DFT results

cubic CaSiO3 perovskite [Pm-3m] (-2.25% biaxial strain in the (001) plane) was studied in AM05, where its volume per atom equals 8.9 A^3/atom. Experiment gives unstrained CaSiO3 (P-1) a volume of 12.56 Å³/atom (diffraction).

Within rigid-ion Morse (force field), ordered Ba0.5Ca0.5O [P4/mmm] is found to have a volume per atom of 17.5 A^3/atom.

Br5ClCrCs2 [I4mm] (+1.2% equibiaxial strain in (001)) was studied in PBEsol, where its volume per atom equals 31.7 A^3/atom.

Within PBEsol, Cu2Sn [P63/mmc] is found to have a volume per atom of 15.4 A^3/atom.

MoNi7 [Fm-3m] was studied in TM (remark: doubtful), where its volume per atom equals 11.0 A^3/atom.

PbSeSnTe [Pmm2] (+2.4% equibiaxial strain in (001)) was studied in SOGGA, where its volume per atom equals 30.1 A^3/atom.

ordered Sn0.4Ge0.6Se [Immm] was studied in r2SCAN, where its volume per atom equals 24.2 A^3/atom.

Al4Co4NiRu [P4/mmm] was studied in PET-OMat-S (machine-learned potential), where its volume per atom equals 11.9 A^3/atom.

Within r2SCAN, Nb6W [R-3] is found to have a volume per atom of 17.6 A^3/atom.

Within PET-OMat-S (machine-learned potential), CoGe2Hf2NiSi2 [P1] (P1 chemical order, 38% hetero-pairs) is found to have a volume per atom of 14.9 A^3/atom.

Within GFN1-xTB (tight binding), As5BGa2In2 [R3m] is found to have a volume per atom of 22.7 A^3/atom.

Within HSE06, AuGe4 [Ccce] (-1.2% equibiaxial strain in (010)) is found to have a volume per atom of 18.7 A^3/atom.

HfO4W [I4_1md] was studied in r2SCAN (remark: doubtful), where its volume per atom equals 11.8 A^3/atom.

Within SevenNet-0 (machine-learned potential), TaPd7 [I4/mmm] is found to have a volume per atom of 15.6 A^3/atom.

Within PET-OMAD-S (machine-learned potential), In5P2As2Sb [R3m] is found to have a volume per atom of 28.2 A^3/atom.

Within PET-OMat-S (machine-learned potential), ordered HgGeP0.5As1.5 [C2] (-0.5% equibiaxial strain in (001)) is found to have a volume per atom of 25.6 A^3/atom.